{"compound": "Lu1 Te3", "space_group": "P-1", "method": "r²SCAN+rVV10", "density [g/cm³]": 6.93, "energy above competing phases [meV/atom]": 108, "cohesive energy [eV/atom]": 3.89, "states at Fermi level [per eV per atom]": 0.21}
{"compound": "Ge1 La3 N1", "space_group": "Pm-3m", "system": "(110) surface plane", "method": "r²SCAN", "surface energy [J/m2]": 0.9}
{"compound": "Co6AlSi", "space_group": "P4/mmm", "system": "(112) surface", "method": "r²SCAN", "adsorption energy of O by r2SCAN [eV]": -0.61}
{"compound": "Mn1 O12 Sn5", "space_group": "Pmmm", "method": "r²SCAN+rVV10", "formation energy [eV/atom]": -1.9}
{"compound": "Mg1 Pb2 Rh2", "space_group": "P-3m1", "method": "r²SCAN", "volume [Å³/atom]": 20}
{"compound": "Hf2 Sc2 Si3 Zr1", "space_group": "Cmcm", "system": "(001) surface plane", "method": "r²SCAN", "surface energy [J/m2]": 1.8}
{"compound": "CsAgHfS3", "space_group": "P21/m", "method": "HSE", "formation energy [eV/atom]": -1.3}
{"compound": "Al1 Lu1 Mg1 O4", "space_group": "Pnma", "method": "HSE", "volume [Å³/atom]": 10}
{"compound": "Ag1 Al1 S2", "space_group": "Pna2_1", "method": "r²SCAN+rVV10", "net magnetic moment [μB/atom]": 0.0}
{"compound": "O4 Sn1 W1", "space_group": "P2_13", "method": "r²SCAN+U+rVV10", "bulk modulus [GPa]": 27, "experimental value": "bulk modulus = 22.9 GPa (powder, synchrotron XRD in a diamond-anvil cell)"}
{"compound": "YAg4Sn3Te8", "space_group": "R-3m", "method": "r²SCAN", "density [g/cm³]": 6.97, "energy above competing phases [meV/atom]": 34, "cohesive energy [eV/atom]": 3.11, "states at Fermi level [per eV per atom]": 0.23}
{"compound": "Cs2 Pt1 Zn1", "space_group": "P-3m1", "method": "r²SCAN+rVV10", "net magnetic moment [μB/atom]": 0.0}
{"compound": "Cs2 Ge3 In6 Te14", "space_group": "P-3m1", "method": "r²SCAN+rVV10", "formation energy [eV/atom]": -0.5}
{"compound": "Ga1 O4 Sb1", "space_group": "P2_1/c", "method": "r²SCAN", "volume [Å³/atom]": 11}
{"compound": "Cs1 La2 Te3", "space_group": "P6_3/mmc", "method": "r²SCAN+rVV10", "shear modulus [GPa]": 18, "Young's modulus [GPa]": 46}
{"compound": "C12 Ti6 V7", "space_group": "R-3", "method": "r²SCAN", "formation energy [eV/atom]": -0.7}
{"compound": "As1 C3 Nb2 Zr2", "space_group": "R-3m", "method": "r²SCAN", "shear modulus [GPa]": 150, "Young's modulus [GPa]": 369}
{"compound": "Al1 B4 Fe5", "space_group": "Pmmm", "system": "(010) surface plane", "method": "r²SCAN", "surface energy [J/m2]": 2.3}
{"compound": "ordered Rb0.5K0.5TaTeO6", "space_group": "Imm2", "method": "r²SCAN", "density [g/cm³]": 5.72, "energy above competing phases [meV/atom]": 0, "cohesive energy [eV/atom]": 5.25}
{"compound": "LiNi2Ge2", "space_group": "P-3m1", "method": "r²SCAN", "formation energy [eV/atom]": -0.3}
{"compound": "O3 W1", "space_group": "I23", "method": "r²SCAN+U", "net magnetic moment [μB/atom]": 0.0}
{"compound": "Rb3Ba10Cu2Nb15O50", "space_group": "P2/m", "method": "r²SCAN", "volume [Å³/atom]": 15}
{"compound": "Bi1 Rh3 Sn1", "space_group": "Pnma", "method": "r²SCAN", "density [g/cm³]": 11.66, "energy above competing phases [meV/atom]": 34, "cohesive energy [eV/atom]": 4.64, "states at Fermi level [per eV per atom]": 0.53}
{"compound": "Ag1 O7 Tl1 V2", "space_group": "C2", "method": "HSE", "calculated band gap [eV]": 2.6}
{"compound": "Cu1 In1 S3 Ti1", "space_group": "Cmcm", "method": "r²SCAN+rVV10", "volume [Å³/atom]": 19}
{"compound": "C1 O1 Ti2", "space_group": "P4/nmm", "system": "(001) surface plane, slab: large", "method": "the study of adsorption in BEEF-vdW (on RPBE's structures)", "spread of the adsorption energy of H over BEEF-vdW's ensemble [eV]": 0.16}
{"compound": "rock-salt NaF", "space_group": "Fm-3m", "method": "r²SCAN+rVV10", "net magnetic moment [μB/atom]": 0.0}
{"compound": "K2Cd3Te4", "space_group": "P-3m1", "system": "(02-21) surface", "method": "r²SCAN+rVV10", "surface energy [J/m2]": 0.3}
{"compound": "B2 Co1 Mn1", "space_group": "Amm2", "system": "(110) surface plane", "method": "r²SCAN", "surface energy [J/m2]": 2.1}
{"compound": "alpha-TeO2", "method": "r²SCAN+rVV10", "density [g/cm³]": 6.06, "energy above competing phases [meV/atom]": -64, "cohesive energy [eV/atom]": 3.85, "experimental value": "density = 6 g/cm³ (α (paratellurite), single crystal), cohesive energy = 241.8 kcal/mol"}
{"compound": "ThPaC2", "space_group": "R-3m", "method": "r²SCAN+rVV10", "bulk modulus [GPa]": 158}
{"compound": "C3 O5 Sc8", "space_group": "P4_132", "method": "r²SCAN", "net magnetic moment [μB/atom]": 0.0}